LiCeSn2 (Cmcm): theory against experiment

Volume
- calculated, PET-OMat-S (machine-learned potential): 24.68 Å³/atom
- calculated, r2SCAN: 24.78 Å³/atom
- calculated, PBEsol: 23.39 Å³/atom
- expt.: 22.71 Å³/atom (diffraction)